* Ruddlesden-Popper Sr2TiO4 (I4/mmm): r2SCAN E$_{f}$ -3.35 eV atom⁻¹ [observed: formation enthalpy -2288 kJ/mol (298 K, Kubaschewski's thermochemical tables)]
* alpha-Sm: PBEsol (remark: 4f moments left out) spin moment of samarium 0.00 μB [observed: ordered moment 0.1 μB (rhombohedral, for Sm)]